First-principles data

| formula | space group | system | method | remark | result | expt. |
|---|---|---|---|---|---|---|
| low-temperature Co3Sn2 | - | - | r2SCAN meta-GGA | the magnetic order is undecided | maximum local magnetic moment 1.63 μ_B; magnetization 0.64 T; absolute value of the spin polarization at EF 52 %; energy by which FM order is favored over the best competing order 4 meV per magnetic atom | - |
| delafossite copper gallium oxide | R-3m | - | HSE06 hybrid DFT | - | HSE06 bulk modulus 170 GPa; HSE06 shear modulus G 63 GPa; modulus of elasticity (HSE06) 169 GPa | bulk modulus = 202 GPa (delafossite, powder) |
| M'-yttrium tantalate | P2/c | - | r2SCAN meta-GGA | - | high-frequency dielectric constant 4.30; lowest Γ-point optical vibrational wavenumber 119 cm^-1; highest zone-centre vibrational frequency including the LO shift 828 cm^-1 | - |
| BaAg2GeSeS3 | Cm | - | r2SCAN meta-GGA | - | density ρ 5.10 g/cc; energy relative to competing phases 6 meV atom⁻¹; crystal binding energy relative to isolated atoms 3.78 eV/atom | - |
| Ag16Cd7Mn2Sn7Te24S6I2 | Cm | - | r2SCAN+rVV10 | - | formation energy -0.27 eV/atom | - |
| La2NiGa2 | Cmcm | (110)-oriented surface, no spin | r2SCAN meta-GGA | - | work function Φ 2.77 eV | - |
| LaScS3 | Pnma | - | HSE06 hybrid DFT | - | formation energy -2.33 eV/atom | - |
| Pt8Hg | P-3m1 | - | r2SCAN meta-GGA | - | total magnetic moment per atom 0.00 Bohr magnetons per atom | - |
| B33 HfNi | Cmcm | - | r2SCAN meta-GGA | - | formation energy -0.50 eV/atom | formation enthalpy = -96.7 kJ/mol (by direct synthesis calorimetry) |
| SmCo2RuB2 | Cmmm | (110)-oriented surface | r2SCAN meta-GGA | - | surface energy γ 2.35 J m-2 | - |
| AgCu2TaTe4 | P-42m | interstitial H | the study of a defect (r2SCAN, against HSE06's band edges) | - | defect formation energy for a midgap Fermi level, minimized over the allowed atomic chemical potentials 1.86 eV | - |
| Ca3MgAl8 | P-4m2 | - | r2SCAN, with the LDA for the positron | - | positron lifetime in the defect-free lattice 196 ps | - |
| Sc3Hf2TiC4 | C2/m | - | r2SCAN meta-GGA | - | density ρ 6.58 g/cc; energy relative to competing phases 14 meV atom⁻¹; crystal binding energy relative to isolated atoms 6.80 eV/atom; DOS(EF) 0.43 per eV per atom | - |
| CsGaTe2 | C2/c | - | r2SCAN+rVV10 | - | volume 39.6 Å3/atom | - |
| Mg23SnW7MoO48 | P1 | - | r2SCANh | - | maximum local magnetic moment 0.47 μ_B; magnetization 0.00 T | - |
| Sr3Rh8O16 | Pmm2 | - | r2SCAN meta-GGA | - | volume 13.8 Å3/atom | - |
| La2AlRhO6 | P21/c | - | HSE06 hybrid DFT | - | HSE06 bulk modulus 192 GPa; HSE06 shear modulus G 86 GPa; modulus of elasticity (HSE06) 224 GPa | - |
| KPb4(AsO4)3 | P63 | - | G0W0@r2SCAN (with r2SCAN's spin-orbit coupling added) | - | smallest direct bandgap in single-shot GW (G₀W₀) with spin–orbit effects 5.36 eV; computed G₀W₀+SOC gap difference Eg(direct) − Eg(fundamental) 0.14 eV | - |
| Ni2CrTh4N7 | Immm | (017)-oriented surface | r2SCAN+rVV10 | - | surface energy γ 1.75 J m-2 | - |
| sodalite-type tetracalcium trialuminate | - | (211)-oriented surface | r2SCAN meta-GGA | may be polar | surface energy γ 1.79 J m-2 | - |
| SrNi2Ge2 | I4/mmm | (102) surface, no spin | DFT (PBEsol) | - | work function Φ 3.89 eV | - |
| CaAs2O6 | P-31m | - | r2SCAN+rVV10 | - | shear modulus 75 GPa; modulus of elasticity 190 GPa | - |
| CaCoSi | P4/nmm | - | r2SCAN meta-GGA | - | volume 18.2 Å3/atom | - |
| Cu11As | P-3m1 | (10-10)-oriented surface | r2SCAN meta-GGA | - | surface energy γ 1.40 J m-2 | - |